Calculated properties

Q: What does PBE0 give for SrNbNO₂ (Ima2, no. 46)?
A: The calculated widest band gap in the vicinity of the Fermi level is 3.349 eV and the calculated E_LUMO − E_HOMO is 3.349 eV.
As measured, SrNbNO2 (alloy, I4/mcm) has a band gap of 1.9 eV (optical absorption edge).